Computed values

[a hybrid's calculation of manganese's light (HSE06 ΔSCF on r²SCAN+U's structure, scaled to measurement)] MgSO4 [I41/a]: energy of Mn²⁺'s emission = 2.21 eV